Calculated properties

Task: estimate the r²SCAN on HSE06 geometries result for Al on Si's site next to interstitial Cu in α-quartz SiO2 [P3221] (charge +1, spin 1/2, about C1 symmetry, nucleus: Si with 4 O at 1.59 to 1.64 Å, 2.8 Å from the atom with the most spin).
Answer: site spin magnetisation (Voronoi-cell integration) 0.001 electrons

Q: What does transition-state theory on r²SCAN+rVV10 give for bis(ethylcyclopentadienyl)ruthenium adsorbed on a full inhibitor layer of butylamine (bound by BuNH2 → C4H10N* + ½ H2; 2.5 per nm²) on bare (0001) face of ruthenium (in-plane cell area 1.57 nm²) (remark: not checked against measurements; with estimated vibrations)?
A: The k<sub>B</sub> T² d ln k<sub>des</sub>/dT for molecular desorption at 250 °C is 0.79 eV, the log10 of the prefactor of molecular desorption in s⁻¹ at 250 °C is 18.2, the lg(k<sub>des</sub>/s⁻¹), molecular desorption, T = 150 °C is 8.8, the lg(k<sub>des</sub>/s⁻¹), molecular desorption, T = 250 °C is 10.6 and the lg(k<sub>des</sub>/s⁻¹), molecular desorption, T = 350 °C is 11.8.

Q: What does r2SCAN meta-GGA give for an O atom (bonded to 1 In, 1 Ga and 1 Zn; 2.92 Å from the defect) at an O vacancy (charge 0; the missing O was bonded to 1 In and 3 Zn; nearest metals In at 1.5 Å, Zn at 2.0 Å, Zn at 2.1 Å, Zn at 2.2 Å and Ga at 3.9 Å) in glassy InGaZnO<sub>4</sub> (remark: not checked against measurements; a learned potential made the glass; with the core hole its sign may differ)?
A: The ΔE<sub>B</sub>(O 1s, initial state) with respect to the pristine-film O average is -0.16 eV and the initial-state O 1s core-level binding energy shift relative to the same atom in the defect-free structure is 0.19 eV.

Task: estimate the r2SCAN meta-GGA result for Li2Sb [P-62c].
Answer: lattice constant a 7.941 angstrom and length of lattice vector c 6.520 angstrom
Measurements on it find a = 7.946, c = 6.527 Å (diffraction).

Task: estimate the PBE0-D3(BJ)//ωB97X-D3(BJ) result for the reaction N<sub>2</sub>O(g) + e⁻ → NO⁺(g) + N(g) + 2e⁻ (parent molecule: nitrous oxide).
Answer: thermodynamic threshold (T = 0 K) 14.69 eV

Q: What does r2SCAN meta-GGA give for an O atom (bonded to 3 Zn; 2.87 Å from the defect) at interstitial H (charge +1; as a hydroxyl; nearest metals Ga at 2.4 Å, Zn at 2.4 Å, Zn at 2.4 Å, Zn at 2.7 Å and Zn at 2.9 Å) in amorphous Ga-Zn oxide (Ga:Zn = 1:2) (remark: such values missed their lab check; a learned potential made the glass; includes a lasting rearrangement of the glass)?
A: The NQCC C_Q for ¹⁷O is 4.91 MHz and the quadrupolar asymmetry is 0.31.

Task: estimate the B2GP-PLYP-D3(BJ)//ωB97X-D3(BJ) result for the gas-phase ion-pair formation e⁻ + RuBr4 → RuBr3⁺ + Br⁻ + e⁻ (remark: not checked against measurements; a ground state's spin is unsure).
Answer: thermodynamic threshold (T = 0 K) 8.03 eV

Task: estimate the r²SCAN+rVV10 + harmonic transition-state theory on rescaled rev-vdW-DF2 geometries and vibrations result for inward transport of hydrogen atoms at the (110)-oriented tungsten surface (H coverage 1.8 atoms/nm², from the most stable surface site to the most stable subsurface site up to 2.15 Å deep, tunneling neglected).
Answer: decadic logarithm of the 200 °C rate coefficient in s⁻¹ -7.4, decadic logarithm of the 300 °C rate coefficient in s⁻¹ -3.8 and decadic logarithm of the 400 °C rate coefficient in s⁻¹ -1.3

Q: What does scalar-relativistic ωB97M-V give for an isolated pair of neutral Al and S atoms (lowest electronic state found, relative to the separate atoms) (remark: not checked against measurements)?
A: The interatomic potential at 0.4 Å is 1019.5 eV, the interatomic potential at 0.45 Å is 770.8 eV, the interatomic potential at 0.5 Å is 568.0 eV, the interatomic potential at 0.6 Å is 320.9 eV, the interatomic potential at 0.7 Å is 193.5 eV and the interatomic potential at 0.8 Å is 123.4 eV.

Q: What does scalar-relativistic r²SCAN give for an isolated Zr⁰–Te⁰ atom pair (lowest-lying state found, unrestricted orbitals)?
A: The ⟨S²⟩ at 1.4 Å is 2.52, the ⟨S²⟩ at 1.5 Å is 6.02, the ⟨S²⟩ at 1.6 Å is 6.02, the ⟨S²⟩ at 1.8 Å is 2.01, the ⟨S²⟩ at 2 Å is 2.01 and the ⟨S²⟩ at 2.2 Å is 2.02.

Task: estimate the PBE0-D3(BJ) result for gaseous MnCp(C2H4)(CO)2.
Answer: electric dipole moment 2.88 D, HOMO level -6.57 eV, calculated ε<sub>LUMO</sub> − ε<sub>HOMO</sub> 6.24 eV, vibrational zero-point energy 416.3 kJ mol⁻¹, standard molar entropy at 298 K 434 J/(mol K) and harmonic vibrational frequency of the most intense IR band 2040 cm⁻¹

Q: What does B3LYP-D4/C-PCM give for the third intermediate in the aqueous oxidation of the Ge-Si bond of Ge(SiH3)(OH)2-SiH3 (a cluster model of SiGe) by HO2⁻ (2 further explicit waters, etchant at 1 mol/L, multistep oxidation; at this point: with the bond broken and nothing in its place)?
A: The d(Ge–Si) for the bond to the leaving group is 4.273 angstrom.

Q: What does B2GP-PLYP-D3(BJ)//ωB97X-D3(BJ) give for the gas-phase dissociative electron attachment e⁻ + YBr3 → YBr2⁻ + Br (remark: not checked against measurements)?
A: The thermodynamic threshold (T = 0 K) is 2.98 eV.

Task: estimate the ωB97M-V/SMD//B3LYP-D4 with 12 explicit outer waters and a learned potential's vibrations result for the aqueous conversion of [MoO2(OH)2(H2O)] (trigonal bipyramidal, singlet) to [MoO2(OH)2(H2O)2] (octahedral, singlet) (balancing H2O in the liquid state) (remark: not checked against measurements; unsure by about 10 kJ/mol).
Answer: standard Gibbs free energy change at 25 °C 9.0 kJ mol⁻¹

Q: What does ωB97M-V/SMD//B3LYP-D4 give for the solution-phase oxidation by HO<sub>2</sub>⁻ of the Ge–Si linkage in GeH(GeH<sub>3</sub>)<sub>2</sub>–SiH<sub>3</sub> (a cluster mimicking SiGe, with water as solvent) (microsolvated by 3 additional H2O, c(etchant) = 1 mol/L, oxidation in multiple steps) (remark: this method missed its lab check; the vibrations don't confirm a saddle)?
A: The ΔE(TS2, Ge–Si cleavage) relative to separated reactants is -22.9 kJ mol⁻¹.

Q: What does harmonic transition-state theory on rev-vdW-DF2 give for surface decomposition of CH<sub>3</sub>OH* to CH<sub>3</sub>O* + H* on the Si termination of tetragonal-phase WSi<sub>2</sub>(112) (remark: this method missed its lab check on barriers)?
A: The decadic logarithm of the forward rate coefficient in s⁻¹ at 200 °C is 10.0, the decadic logarithm of the forward rate coefficient in s⁻¹ at 300 °C is 10.5, the decadic logarithm of the forward rate coefficient in s⁻¹ at 400 °C is 10.8, the log10 of the reverse rate coefficient in s⁻¹ per surface site at 300 °C, for unit coverages of the reacting species is -2.7 and the log10 of the fraction of gas-phase collisions with the surface that lead to reaction at 300 °C is -0.3.

Task: estimate the optB88-vdW//rev-vdW-DF2 result for *CH<sub>3</sub>CH(CH<sub>3</sub>)NCH<sub>2</sub> → *CH<sub>3</sub>CH(CH<sub>3</sub>)NCH + *H on the Al/Ni-terminated NiAl(110) facet (remark: the same calculation in rev-vdW-DF2 missed its lab check).
Answer: forward barrier E<sub>a</sub>,fwd, referenced to the adsorbed reactant 0.52 eV and transition-state level on the energy profile, with the gas-phase reactant as zero -0.77 eV

Q: What does LC-ωPBE give for a Si dangling bond (backed by three Si, a model of the Pb1 centre) near the interface of SiO<sub>2</sub> on Si(001), model 2 (1.1 Å into the Si from interface 2, total charge 0, reaction: Si• + H2 → Si-H + H) (remark: one path at one site in one model; the released atom ends up bonded, not free; the same calculation in HSE06 missed its lab check)?
A: The E<sub>IS</sub> − E(DB⁰) − E(H<sub>2</sub>, gas) is 0.22 eV, the energy of the transition state with respect to the neutral dangling bond plus free H<sub>2</sub> is 1.53 eV, the final-state energy, E<sub>FS</sub>, with the bare neutral dangling bond and H<sub>2</sub> in the gas phase as the energy zero is 0.65 eV and the reaction energy for infinitely separated reactants and products is 1.11 eV.

Task: estimate the r²SCAN+rVV10 result for a stack of 5 WSe<sub>2</sub> monolayers arranged as AbA BaB AcA BaB AbA (stacking order: bottom → top, anions: uppercase) (remark: not checked against measurements).
Answer: VB edge position at Γ relative to E<sub>vac</sub> on the upper side -5.047 eV, layer-projected weight of the valence band maximum (VBM) on layer 1 from the bottom 4 %, layer-projected weight of the valence band maximum (VBM) on layer 2 from the bottom 24 %, layer-projected weight of the valence band maximum (VBM) on layer 3 from the bottom 42 %, layer-projected weight of the valence band maximum (VBM) on layer 4 from the bottom 24 % and layer-projected weight of the valence band maximum (VBM) on layer 5 from the bottom 4 %

Task: estimate the r²SCAN+rVV10 with HSE06 band edges result for the Pd<sub>i</sub> defect in molybdenite (MoS<sub>2</sub>) [P6<sub>3</sub>/mmc, #194] (under the most favourable growth conditions for the dopant, Δμ_Pd = -0.01 eV relative to the elemental phase) (remark: a lower state may be missing; the defect may not keep this charge in a larger cell; not checked against measurements).
Answer: formation energy (charge +2, Fermi level at VBM) 1.60 eV and formation energy (charge +1, Fermi level at VBM) 1.36 eV

Q: What does r²SCAN ΔSCF on r²SCAN+rVV10 geometries give for an N atom (bonded to 2 C and Zr; one of 3 alike) of intact adsorbed Zr(NMe2)4 on a-Si<sub>3</sub>N<sub>4</sub> surface at coverages of 4.3 nm⁻² for NH<sub>2</sub> and 4.3 nm⁻² for NH (surface coverage 0.86 nm⁻²) (remark: not checked against measurements; one small patch, and a learned potential made the glass; the surface is metastable, as it has a lower form; partly dissociated, with a bond stretched by over 18%; a bond of the surface opens)?
A: The N 1s core-level shift relative to N bonded to 2 C and Zr in gas-phase Zr(NMe2)4 is -0.64 eV, the initial-state term of the N 1s BE shift against N bonded to 2 C and Zr in tetrakis(dimethylamido)zirconium(IV) vapour is 0.17 eV and the final-state (screening) part of the N 1s shift (relative to N bonded to 2 C and Zr in gaseous Zr(NMe2)4) is -0.81 eV.

Q: What does ωB97X-D3(BJ) give for gaseous Nb(SiH3)F4 (name: tetrafluoro(silyl)niobium)?
A: The widest angle at niobium between Nb–F and Nb–Si bonds is 116 deg.

Q: What does transition-state theory with Eckart tunneling on PBE0-D3(BJ)//ωB97X-D3(BJ) give for the gas-phase reaction Si(CH3)3(NHSi(CH3)3) + cyclo[NHSiH2NHSiH2] → Si(CH3)3(cyclo[NSiH2NHSiH2]) + Si(CH3)3(NH2) (second reactant: a molecular model of a silazane ring of two Si; surface modeled: silicon nitride) (remark: not checked against measurements; a structure keeps a stray imaginary mode)?
A: The log10(k<sub>∞</sub>/cm³ molecule⁻¹ s⁻¹) at 100 °C is -34.8, the log10(k<sub>∞</sub>/cm³ molecule⁻¹ s⁻¹) at 200 °C is -30.9, the log10(k<sub>∞</sub>/cm³ molecule⁻¹ s⁻¹) at 300 °C is -28.4 and the log10(k<sub>∞</sub>/cm³ molecule⁻¹ s⁻¹) at 400 °C is -26.6.

Task: estimate the ωB97M-V//ωB97X-D3(BJ) result for the gas-phase RhCl(PF3)2···SiH2Cl2 adduct formed prior to ligand exchange to RhH(PF3)2 and SiHCl3 (2S+1 = 1) (remark: not checked against measurements).
Answer: relative enthalpy at 298 K (vs. separated reactants) -82.8 kJ mol⁻¹